crystal & symmetry & case & functional & result & measured \\
\hline
monoclinic Sc5O & C2/c & (100) face & r2SCAN & surface energy per unit area 1.24 J m⁻² & - \\
hexagonal Ba3Al3Si2 & P63/mmc & - & r2SCAN & mass density 4.25 g/cm^3; signed distance to the hull of all other phases (positive above) 35 meV per atom; cohesive energy per atom 3.68 eV/atom; DOS at the Fermi level 0.54 per eV per atom & - \\
monoclinic Ag2Ga2Se3S & C2 & - & self-consistent phonons (a learned potential corrected by r2SCAN, on DFT's structure as the potential relaxed it when warm) & dynamical stabilization temperature (SCPH, r2SCAN-corrected potential) 0.0 K; lattice anharmonicity σ at room temperature (SCPH with an r²SCAN-corrected force field, zero-point effects omitted) 0.27; SCPH static frequency of the lowest cell-doubling phonon at room temperature with an r2SCAN-corrected MLIP 27 1/cm; static SCPH frequency of the lowest zone-center optical mode at room temperature using an r2SCAN-corrected MLIP 27 1/cm; SCPH static frequency of the lowest Γ-point optical mode (if polar) at room temperature with an r2SCAN-corrected MLIP 27 1/cm; lowest static phonon frequency in the supercell at room temperature (SCPH, r2SCAN-corrected potential) 23 1/cm & - \\
monoclinic CdMoO2(PO4) & P21/c & - & r2SCAN+rVV10 & elastic shear modulus 51 GPa; Young's modulus 134 GPa & - \\
orthorhombic CsLi2BS3 & Pnma & - & HSE06+D3 & atomic volume 21.6 Å³ per atom & volume 23.10 Å³/atom (diffraction) \\
monoclinic Ba2UAs3 & C2/m & - & r2SCAN & magnetization M 0.00 μB/atom & - \\
tetragonal Ca3Ta2O8 & I41/a & - & r2SCAN & mass density 5.93 g/cm^3; signed distance to the hull of all other phases (positive above) 25 meV per atom; cohesive energy per atom 6.76 eV/atom & - \\
monoclinic SrHfGeO5 & C2/c & - & r2SCAN, of the electrons alone, at long wavelengths & double refraction 0.067; optical refractive index 1.874 & - \\